Calculated properties

compound	symmetry	system	method	theoretical direct gap Eg,dir [eV]	experiment
zinc sulphide	P6_3mc	relaxed from P63mc polymorph 1	optB88-vdW	2.347	ZnS (sphalerite, F-43m): band gap = 3.6 eV
SiGe2N4	I-42d	(001) plane strained biaxially by -1%	HSE06@PBE	4.362	-
AlGaAs2	Pmn2_1	-	DFT (PBE)	0.901	-
rock-salt RbBr	Fm-3m	-	r2SCAN meta-GGA	4.664	band gap = 7.4 eV (rocksalt)
zinc-blende AlP	F-43m	at 3 GPa	RPBE+D3	3.639	AlP (zincblende, F-43m) at ambient pressure: smallest direct gap = 3.63 eV (at zone centre, extrapolated to 0 K)
GaAlIn4Se3S3	Cm	-	DFT-LDA	1.269	-
rh-indium(III) oxide	-	-	PBE0@PBE	3.366	In2O3 (cubic, Ia-3): band gap = 2.8 eV (direct)
MgGeN2	R3m	-	HSE06 hybrid DFT	1.250	MgGeN2 (Pna21): band gap = 4.28 eV (film, optical transmittance)
HfIn2BaO6	P4/mmm	-	HSE06 hybrid DFT	3.083	-
Hg2Cd2Cl3I5	Pmm2	-	HSE06@PBE	2.109	-
calcium lanthanum sulfide	I-42d	-	HSE06 hybrid DFT	3.115	CaLa2S4 (Th3P4 type, I-43d): band gap = 2.7 eV (powder)
BST50	Pmm2	+1.5% uniaxial strain parallel to [100]	vdW-DF-cx	2.054	BaSrTi2O6 (alloy, Pm-3m): smallest direct gap = 3.96 eV (film, optical transmittance)
w-boron nitride	-	(10-10) plane strained biaxially by +1.5%	DFT (PBEsol)	8.007	BN (hexagonal (layered), P63/mmc): smallest direct gap = 6.42 eV (film, 300 K, photocurrent excitation spectroscopy)
AlInCu2O4	P-3m1	-	DFT (PBEsol)	1.291	-
SnSSe	-	ultrathin sheet, ε_biax = +3% in plane	DFT-LDA	1.335	-
Li2SnO3	C2/c	-	DFT (PBE)	2.602	-
wurtzite zinc(II) oxide	-	-	GW (G0W0@PBE)	1.809	band gap = 3.4 eV (0 K)
GaInN2	Cm	-1.5% uniaxial strain parallel to [001]	HSE06@PBE	1.536	In0.5Ga0.5N (alloy, wurtzite, P63mc): band gap = 1.75 eV (film, 295 K, optical absorption)
cubic perovskite BTO	-	-	HSE06 hybrid DFT	3.229	band gap = 3.41 eV (thermal gap from high-temperature equilibrium conductivity (above 600 C), conductivity minimum vs PO2)
MoSSe	P63mc	-	HSE06@PBE	2.135	-
RbCsF2	P4/mmm	-	GW (G0W0@PBE)	8.224	-
TiAsCl	P3m1	(0001) plane strained biaxially by +1%	DFT-LDA	0.858	-
InAlGaScO6	R3	+1.5% strain along [0001], no Poisson relaxation	DFT (PBEsol)	3.225	-
AlIn2P2Sb	Imm2	-	PBEsol0	1.508	-